Computed values

Task: estimate the PBEsol+DMFT result for a neutral native Sb interstitial in rhombohedral Co2Sb3 in R-3c (30-atom cell).
Answer: largest long-lived d-shell local moment in the paramagnetic state 0.159 μ_B and largest instantaneous d-shell moment m_inst 1.347 μ_B

Q: What does DFT-HSE06 give for trigonal BaTiV2O8 in P-3m1?
A: The volume per atom is 15.5 Å^3/atom.

Q: What does HSE12s give for the (100) surface of monoclinic RhPt8Pd2 in C2/m (6.8 Å film)?
A: The computed Eg is 0.00 eV.

Q: What does optB86b-vdW give for N substituting for C (next to 1 Ti and 3 W) in WTiSiC3 in P3m1 (1 in 12) (remark: doubtful: it includes the strain energy of another functional's geometry)?
A: The substitutional energy is -1.95 eV.

Q: What does DFT-PBEsol give for ScMn3Rh3P4 in P-6m2?
A: The magnetization M is 0.19 Bohr magnetons per atom.

Q: What does DFT (LDA) give for the (010) surface of monoclinic RuRhTe4 in P21/c (12.8 Å film)?
A: The near-Fermi-level density of states (DOS, window half-width ≈ 0.2 eV) is 0.477 states/eV per atom.

Task: estimate the DFT (LDA) result for Pd on the Ni site in tetragonal W2RuNi in P4/mmm (1 in 8).
Answer: near-Fermi-level density of states (DOS, window half-width ≈ 0.4 eV) 0.619 states/eV per atom

Task: estimate the MGGAC result for the (0001) surface of hexagonal CrRu3 in P63/mmc (8.4 Å film).
Answer: workfunction 4.82 eV

Q: What does DFT-HSE06 give for Si on the Ga site (site 2 of 2) in rhombohedral In2GaN3 in R3 (1 in 8)?
A: The computed widest band gap in the vicinity of the Fermi level is 1.116 eV and the computed gap between the highest occupied and lowest unoccupied levels is 0.000 eV.

Q: What does rVV10 give for As on the Te site (site 4 of 4) in monoclinic Pb4SnSTe4 in Cm (1 in 12)?
A: The substitutional energy is 1.07 eV.

Task: estimate the MACE-MPA-0 (machine-learned potential) result for monoclinic V3WCo4Ge4 in Pm.
Answer: volume per atom 13.0 Å^3/atom

Task: estimate the PET-OMAD-S (machine-learned potential) result for Ru5Pt4 in I4/mmm (remark: without LO-TO splitting).
Answer: highest phonon wavenumber at q = 0 (without LO–TO splitting) 237 cm^-1

Task: estimate the DFT-HSE06 result for tetragonal LaRhNiSi2 in P4/nmm.
Answer: computed Eg 0.00 eV

Q: What does N12 give for the (10-11) surface of trigonal SrAg2Te2 in P-3m1 (10.6 Å film)?
A: The computed smallest direct gap is 1.123 eV.

Q: What does r2SCAN+rVV10 give for a neutral Ni vacancy (15-fold site) in Ni2B in Pnma (24-atom cell)?
A: The near-Fermi-level density of states (DOS, window half-width ≈ 0.4 eV) is 0.534 states/eV per atom.

Task: estimate the PET-OMAD-S (machine-learned potential) result for orthorhombic ordered ScTiSi0.5Ge0.5 in Imma.
Answer: isotropic aggregate VS 3.504 km s⁻¹ and θD^el 444.0 K

Task: estimate the DFT-PBEsol result for orthorhombic Si5C7 in Pmm2.
Answer: near-Fermi-level density of states (DOS, window half-width ≈ 0.4 eV) 0.111 states/eV per atom

Task: estimate the DFT-r2SCAN result for monoclinic SrN (strontium mononitride) in C2/m.
Answer: a 13.59 Å, lattice constant b 3.768 Å, unit-cell parameter c 6.730 Å, ρ 3.932 g cm⁻³, mean nearest-neighbour (NN) spacing 2.229 Å and lattice angle β of the conventional cell 94.84 deg
Measurements on it find a = 13.46, b = 3.81, c = 6.723 Å (diffraction, on the paper's own axes).

Task: estimate the HISS result for tetragonal Zr2MnRh in P4/mmm (remark: doubtful).
Answer: near-Fermi-level density of states (DOS, window half-width ≈ 0.2 eV) 0.224 states/eV per atom

Task: estimate the r2SCAN+rVV10 result for rhombohedral CrNiF6 in R-3.
Answer: largest local magnetic moment (spin contribution) 1.823 μ_B

Q: What does DFT (LDA) give for an atomically thin sheet of Pt3S2TeSe3 (remark: doubtful: it includes the strain energy of another functional's geometry)?
A: The mixing energy relative to isostructural Pt3S2Se4 and Pt3S2Te4 sheets is 5.022 meV atom⁻¹.

Task: estimate the HISS result for the (001) surface of monoclinic Zn2WO4 in C2/c (10.8 Å film) (remark: doubtful: the cells may differ in a second way, such as a distortion that only some of them made, so their differences needn't come from the stated change).
Answer: computed Eg 2.66 eV

Task: estimate the DFT-r2SCAN result for Na on the Co site in B2 CoGa (1 in 16) (remark: doubtful: the cells may be in different spin or electronic states, so their differences needn't come from the stated change).
Answer: per-atom volume change ΔV/V0 3.417 %

Task: estimate the DFT-r2SCAN result for the (001) surface of orthorhombic Mg4YAg in Pmma (22.9 Å film).
Answer: workfunction 3.36 eV

Task: estimate the DFT-HSE06 result for the (101) surface of tetragonal TaNb4Si3 in I4/mcm (9.0 Å film).
Answer: near-Fermi-level density of states (DOS, window half-width ≈ 0.2 eV) 0.396 states/eV per atom

Task: estimate the BEEF-vdW result for the (101) surface of tetragonal AcZnAsO in P4/nmm (3.8 Å film) (remark: doubtful: it includes the strain energy of another functional's geometry).
Answer: surface energy σ 0.69 J m-2

Q: What does DFT-r2SCAN give for the (110) surface of tetragonal Ti4IrCu in P4/mmm (6.4 Å film)?
A: The mean nearest-neighbour (NN) spacing is 2.580 Å, the slab thickness between the outermost nuclei is 4.415 Å and the shortest interatomic contact is 2.568 Å.

Task: estimate the DFT-HSE06 result for the (11-20) surface of Pb3Sn2Se5 in R-3m (8.5 Å film).
Answer: electron affinity χ 3.37 eV

Q: What does mBEEF give for orthorhombic Ti2CoNiSi2 in Pmc21 (remark: doubtful: the average over energy may be far from the value at the Fermi level itself, and can even change the other way)?
A: The near-Fermi-level density of states (DOS, window half-width ≈ 0.4 eV) is 0.673 states/eV per atom.

Q: What does OFR2 give for Ra2LaMoO6 in I4/mmm?
A: The near-Fermi-level density of states (DOS, window half-width ≈ 0.4 eV) is 0.412 states/eV per atom.

Q: What does DFT-r2SCAN give for neutral interstitial B in tetragonal YFeIn5 in P4/mmm (28-atom cell, from the pure elements)?
A: The formation energy E_f is 1.93 eV.

Task: estimate the HSE12s result for Rb2MnHgCl6 in R-3 (remark: not the ground state).
Answer: computed Eg 2.15 eV